Compound & Symmetry & System & Method & Remark & Result & experiment \\
\hline
LuCsO2 & P63/mmc & - & rMS-RPBEl & - & hole conductivity effective mass (directional harmonic mean) 1.284 m0 & - \\
Ag4PdSr & P-6m2 & fixed SrPdCu4 cell & optB86b-vdW & - & DOS near E_F (about ±0.2 eV) 0.231 states/eV per atom & - \\
Bi2CdTe2Se2 & C2 & - & DFT-LDA & without LO-TO splitting & highest Γ-point phonon frequency 144 cm^-1 & - \\
Cu4Ca2Te3Se & Cm & - & hybrid DFT (HSE06) & - & computed E_g^dir 1.599 eV; hole conductivity effective mass (directional harmonic mean) 0.286 m0 & - \\
CoIr2Ba & R3m & - & r²SCAN+rVV10 & - & mean atomic volume 22.6 Å3/atom & - \\
Cd4Te3O & P-43m & - & DFT (PBEsol) & - & mean atomic volume 28.6 Å3/atom & - \\
Sn2ZnMgP3Sb & P1 & - & SG4 & - & formation enthalpy -0.13 eV/atom & - \\
VRh3 & Pm-3m & -1.2% uniaxial strain along [001] & optB88-vdW & - & DOS near E_F (about ±0.2 eV) 0.638 states/eV per atom; average v_F 4.713 10⁵ m/s; energy difference ΔE with respect to the unstrained lattice 1.945 meV/atom; longitudinal stress in uniaxial tension (+) or compression (−) -3.681 GPa & - \\
AlBN2 & P-4m2 & - & SCAN+rVV10 & - & mean atomic volume 8.0 Å3/atom & - \\
zinc-blende aluminum nitride & - & [001]–[110] shear strain: +2.4% & DFT (r2SCAN) & without LO-TO splitting & highest Γ-point phonon frequency 673 cm^-1 & AlN (F-43m): highest zone-centre phonon 646 cm⁻¹ (film, infrared spectroscopic ellipsometry) \\
CdCuNaS2 & P3m1 & - & DFT (PBEsol) & doubtful: the gap is so narrow that the bands may be crossed or inverted & computed E_g^dir 0.110 eV & - \\
Ti2PS2 & C2/m & - & r²SCAN+D3(BJ) & - & a-axis length 5.947 Å; b-axis lattice constant 3.439 Å; unit-cell edge length c 8.783 Å; ρ_calc 3.622 g/cm3; average nearest-neighbor distance 2.425 Å; average nearest-neighbor distance around P (CN = 6) 2.473 Å & - \\
W2Mg3N6 & I4/mmm & - & DFT (PBEsol) & - & mean atomic volume 12.0 Å3/atom & - \\
Au2Cs3Cl2Br3 & I4/mmm & - & hybrid DFT (HSE06) & - & formation enthalpy -1.19 eV/atom & - \\
PdLi2Sb & F-43m & - & DFT (r2SCAN) & - & ρ_calc 6.299 g/cm3; average nearest-neighbor distance 2.747 Å; a-axis length 6.343 Å; average distance from the Pd site to its 8 nearest neighbors 2.747 Å & - \\
Ir3Mg2Sb & P-3m1 & - & optPBE-vdW & - & mean atomic volume 16.0 Å3/atom & - \\
CmPd2 & Fd-3m & - & DFT (r2SCAN) & not the ground state; without LO-TO splitting & highest Γ-point phonon frequency 253 cm^-1 & - \\
GaW2Ti & P4/mmm & - & DFT (PBEsol) & - & DOS near E_F (about ±0.2 eV) 0.511 states/eV per atom; average v_F 5.001 10⁵ m/s; direction-averaged Drude plasma frequency 5.133 eV; in-plane Drude plasma frequency 5.578 eV; unscreened plasma frequency along c 4.101 eV; mean ρ_0 × λ over crystal directions 11.35 10⁻¹⁶ Ω m² & - \\
MoRb2I4Br2 & I4/mmm & - & AM05 & - & mean atomic volume 39.6 Å3/atom & - \\
AuGa5 & P-62m & - & DFT (PBEsol) & - & formation enthalpy -0.01 eV/atom & - \\
PtPdCr6N2 & Fm-3m & [001]–[110] shear strain: +6.75% & DFT (r2SCAN) & doubtful & wavenumber of the lowest-lying optical phonon at the Brillouin zone centre (negative if imaginary) 70.07 cm^-1 & - \\
CB4Cl6O & R3m & - & r²SCAN+D3(BJ) & - & formation enthalpy -0.83 eV/atom & - \\
ScLa3S4 & Pm-3m & - & hybrid DFT (HSE06) & - & formation enthalpy -2.16 eV/atom & - \\
Na6OSe2 & P-3m1 & - & SevenNet-l3i5+D3(BJ) (machine-learned potential) & without LO-TO splitting & highest Γ-point phonon frequency 410 cm^-1 & - \\